We ran HSEsol on AgAsSe2 (R-3m) and found that its a-axis length is 3.848 Å and its lattice parameter c is 19.339 Å. In experiments on AgAsSe2 (R-3m), a = 3.915, c = 20.376 Å (diffraction).

We ran r2SCAN+D4 on D024 Ni3Ti and found that its a-axis length is 5.040 Å and its lattice parameter c is 8.216 Å. In the lab, it shows a = 5.11, c = 8.3 Å (η, hexagonal).

When Ba3O8V2 (R-3m) is calculated with DFT-r2SCAN, the a-axis length is 5.790 Å and the lattice parameter c is 21.344 Å. In experiments on Ba3O8V2 (R-3m), a = 5.785, c = 21.317 Å (powder X-ray diffraction).

When BaHo2CuO5 (Pnma) is calculated with revPBE, the a-axis length is 12.272 Å, the cell parameter along the b axis is 5.717 Å and the lattice parameter c is 7.281 Å. As measured, it has a = 12.182, b = 5.663, c = 7.134 Å (diffraction, on the paper's own axes).

When C15 LaRu2 (Fd-3m) is calculated with RPBE, the a-axis length is 7.767 Å. Experimentally, it has a = 7.702 Å (experimental value quoted from Compton and Matthias).

We ran vdW-DF-cx on B1 BaTe and found that its a-axis length is 6.959 Å. As measured, it has a = 7 Å (cF8).

When B4Li2O7 (I41cd) is calculated with DFT-PBE, the a-axis length is 9.560 Å and the lattice parameter c is 10.912 Å. In the lab, it shows a = 9.477, c = 10.286 Å (tetragonal).

When black orthorhombic CsI3Pb is calculated with r2SCAN0, the a-axis length is 9.042 Å, the cell parameter along the b axis is 12.534 Å and the lattice parameter c is 8.546 Å. When CsI3Pb (Pnma) is measured, a = 10.455, b = 4.801, c = 17.773 Å (powder X-ray diffraction, on the paper's own axes).

We ran vdW-DF2 on pyrite-type P2Si and found that its a-axis length is 5.925 Å. When it is measured, a = 5.704 Å (cubic pyrite-type, powder X-ray diffraction).

When defect chalcopyrite HgIn2Se4 is calculated with DFT-PBE, the a-axis length is 6.015 Å and the lattice parameter c is 11.805 Å. In experiments on it, a = 5.764, c = 11.8 Å.

We ran vdW-DF2 on C6CrO6 (Pnma) and found that its a-axis length is 11.650 Å, its cell parameter along the b axis is 11.042 Å and its lattice parameter c is 6.274 Å. Experiment gives it a = 11.769, b = 11.092, c = 6.332 Å (diffraction, on the paper's own axes).

We ran DFT (LDA) on tellurobismuthite (Bi2Te3) and found that its a-axis length is 4.349 Å and its lattice parameter c is 29.971 Å. Experiment gives it a = 4.38 Å (trigonal).

When delta-NV is calculated with PBE0, the a-axis length is 4.183 Å. As measured, it has a = 4.14 Å (cF8).

We ran RPBE on Cs3Sb2Br9 (P-3m1) and found that its a-axis length is 8.513 Å and its lattice parameter c is 10.367 Å. As measured, it has a = 7.902, c = 9.712 Å (layered vacancy-ordered perovskite, 300 K, powder XRD).

We ran BEEF-vdW on NiNb2O6 (Pbcn) and found that its a-axis length is 14.182 Å, its cell parameter along the b axis is 5.782 Å and its lattice parameter c is 5.071 Å. Measurements on it find a = 14.022, b = 5.675, c = 5.015 Å (diffraction, on the paper's own axes).

When Cs2Hg6S7 (P42nm) is calculated with DFT-r2SCAN, the a-axis length is 14.144 Å and the lattice parameter c is 4.209 Å. In the lab, it shows a = 13.958, c = 4.159 Å (tetragonal).